Computed values

r²SCAN+rVV10 predicts that CdSc2S4 [Fd-3m] has a ΔHf of -1.83 eV atom⁻¹. r²SCAN+rVV10 predicts that Tl₂O₂F [C2/m] has a ΔHf of -1.10 eV atom⁻¹. r²SCAN gives Ta₃Tc₃BP₂ [P6̄2m] a ΔHf of -0.70 eV atom⁻¹. PBE gives Li2FeH5 [Cmcm] a ΔHf of -0.20 eV atom⁻¹. r²SCAN predicts that Rb3AlF6 [I4/m] has a ΔHf of -3.41 eV atom⁻¹. r²SCAN+rVV10 gives TlWF₇ [R3] a ΔHf of -2.75 eV atom⁻¹. r²SCAN gives LaPt₃Cu₂ [P6/mmm] a ΔHf of -0.75 eV atom⁻¹. r²SCAN gives Li5S3 [I4/mmm] a ΔHf of -1.38 eV atom⁻¹. PBE predicts that BaAu₂Ge₂ [I4/mmm] has a ΔHf of -0.51 eV atom⁻¹. r²SCAN gives LiCoN [Pmma] a ΔHf of -0.18 eV atom⁻¹. r²SCAN+D4 predicts that α-lithium aluminate has a ΔHf of -3.01 eV atom⁻¹. Measurements on LiAlO2 (P41212) find a formation enthalpy of -1190 kJ/mol (298 K, Kubaschewski's thermochemical tables). r²SCAN gives HfNi₃H₄ [Pmc2₁] a ΔHf of -0.26 eV atom⁻¹.